NaMnF3 (Fddd), gap: HSE06, wavelength: 589, thickness: 500 by r²SCAN+U with independent particles and HSE06's gap, at long wavelengths -> static refractive index in the independent-particle approximation 1.39, IPA birefringence Δn(0) in the static limit 0.015; vs experiment: NaMnF3 (Pnma): refractive index = 1.425 (powder, at 589 nm, grain immersion in white light)
Rb2LiIrF6 (Fm-3m), gap: HSE06, wavelength: 589, thickness: 500 by r²SCAN with independent particles and HSE06's gap, at long wavelengths -> static refractive index in the independent-particle approximation 1.58, IPA birefringence Δn(0) in the static limit 0.000
YMgScSe4 (Imma), gap: own, wavelength: 589, thickness: 500 by r²SCAN with independent particles and r²SCAN's gap, at long wavelengths -> static refractive index in the independent-particle approximation 2.55, IPA birefringence Δn(0) in the static limit 0.029
Ba4CaS5 (R-3m), gap: HSE06, wavelength: 589, thickness: 500 by r²SCAN+rVV10 with independent particles and HSE06's gap, at long wavelengths -> static refractive index in the independent-particle approximation 2.12, IPA birefringence Δn(0) in the static limit 0.006
Tl2Y2SnS5 (R3m), gap: HSE06, wavelength: 589, thickness: 500 by r²SCAN+rVV10 with independent particles and HSE06's gap, at long wavelengths -> static refractive index in the independent-particle approximation 2.84, IPA birefringence Δn(0) in the static limit 0.067
Li2CrO3 (C2/c), gap: own, wavelength: 589, thickness: 500 by r²SCAN+U with independent particles and r²SCAN+U's gap, at long wavelengths -> static refractive index in the independent-particle approximation 2.09, IPA birefringence Δn(0) in the static limit 0.253
wurtzite MgS (P63mc), gap: HSE06, wavelength: 589, thickness: 500 by r²SCAN with independent particles and HSE06's gap, at long wavelengths -> static refractive index in the independent-particle approximation 1.97, IPA birefringence Δn(0) in the static limit 0.015; vs experiment: MgS (B1, Fm-3m): refractive index = 2.271 (at 589 nm)
GaAlTe2 (Cm), gap: HSE06, wavelength: 589, thickness: 500 by r²SCAN+rVV10 with independent particles and HSE06's gap, at long wavelengths -> static refractive index in the independent-particle approximation 2.84, IPA birefringence Δn(0) in the static limit 0.093
NiSe6I2 (P-1), gap: HSE06, wavelength: 589, thickness: 500 by r²SCAN+rVV10 with independent particles and HSE06's gap, at long wavelengths -> static refractive index in the independent-particle approximation 2.93, IPA birefringence Δn(0) in the static limit 0.516
YHgBr3 (P-3), gap: HSE06, wavelength: 589, thickness: 500 by r²SCAN+rVV10 with independent particles and HSE06's gap, at long wavelengths -> static refractive index in the independent-particle approximation 2.19, IPA birefringence Δn(0) in the static limit 0.252
Cs2Hg3Te4 (Pbcn), gap: HSE06, wavelength: 589, thickness: 500 by r²SCAN with independent particles and HSE06's gap, at long wavelengths -> static refractive index in the independent-particle approximation 2.73, IPA birefringence Δn(0) in the static limit 0.213
Bi2Si2O7 (P-1), gap: HSE06, wavelength: 589, thickness: 500 by r²SCAN with independent particles and HSE06's gap, at long wavelengths -> static refractive index in the independent-particle approximation 1.96, IPA birefringence Δn(0) in the static limit 0.046
SnP7 (R-3), gap: HSE06, wavelength: 589, thickness: 500 by r²SCAN with independent particles and HSE06's gap, at long wavelengths -> static refractive index in the independent-particle approximation 2.80, IPA birefringence Δn(0) in the static limit 0.129
scheelite-type LiBiF4, gap: HSE06, wavelength: 589, thickness: 500 by r²SCAN with independent particles and HSE06's gap, at long wavelengths -> static refractive index in the independent-particle approximation 1.69, IPA birefringence Δn(0) in the static limit 0.021
triclinic CaGe2O5, gap: G0W0, wavelength: 589, thickness: 500 by r²SCAN with independent particles and G0W0's gap, at long wavelengths -> static refractive index in the independent-particle approximation 1.78, IPA birefringence Δn(0) in the static limit 0.041
KInBr2 (Pnma), gap: G0W0, wavelength: 589, thickness: 500 by r²SCAN+rVV10 with independent particles and G0W0's gap, at long wavelengths -> static refractive index in the independent-particle approximation 1.98, IPA birefringence Δn(0) in the static limit 0.114
perovskite SrHfS3 (Pnma), gap: HSE06, wavelength: 450, thickness: 500 by r²SCAN with independent particles and HSE06's gap, at long wavelengths -> static refractive index in the independent-particle approximation 2.65, IPA birefringence Δn(0) in the static limit 0.041
Na2Li3B5O10 (P21/c), gap: HSE06, wavelength: 589, thickness: 500 by r²SCAN with independent particles and HSE06's gap, at long wavelengths -> static refractive index in the independent-particle approximation 1.56, IPA birefringence Δn(0) in the static limit 0.107
Ga2SeS2 (Imm2), gap: HSE06, wavelength: 589, thickness: 500 by r²SCAN+rVV10 with independent particles and HSE06's gap, at long wavelengths -> static refractive index in the independent-particle approximation 2.46, IPA birefringence Δn(0) in the static limit 0.101
LiAlSeBr2 (Cc), gap: HSE06, wavelength: 589, thickness: 500 by r²SCAN with independent particles and HSE06's gap, at long wavelengths -> static refractive index in the independent-particle approximation 1.89, IPA birefringence Δn(0) in the static limit 0.066
Ca5SnBr6 (C2/m), gap: HSE06, wavelength: 589, thickness: 500 by r²SCAN+rVV10 with independent particles and HSE06's gap, at long wavelengths -> static refractive index in the independent-particle approximation 2.17, IPA birefringence Δn(0) in the static limit 0.053
CaH2 (Fm-3m), gap: HSE06, wavelength: 589, thickness: 500 by r²SCAN+rVV10 with independent particles and HSE06's gap, at long wavelengths -> static refractive index in the independent-particle approximation 1.86, IPA birefringence Δn(0) in the static limit 0.000
LiAuS (Cmme), gap: HSE06, wavelength: 589, thickness: 500 by r²SCAN+rVV10 with independent particles and HSE06's gap, at long wavelengths -> static refractive index in the independent-particle approximation 2.51, IPA birefringence Δn(0) in the static limit 0.339
Rb2Sc2SnSe5 (P21/m), gap: HSE06, wavelength: 589, thickness: 500 by r²SCAN+rVV10 with independent particles and HSE06's gap, at long wavelengths -> static refractive index in the independent-particle approximation 2.59, IPA birefringence Δn(0) in the static limit 0.392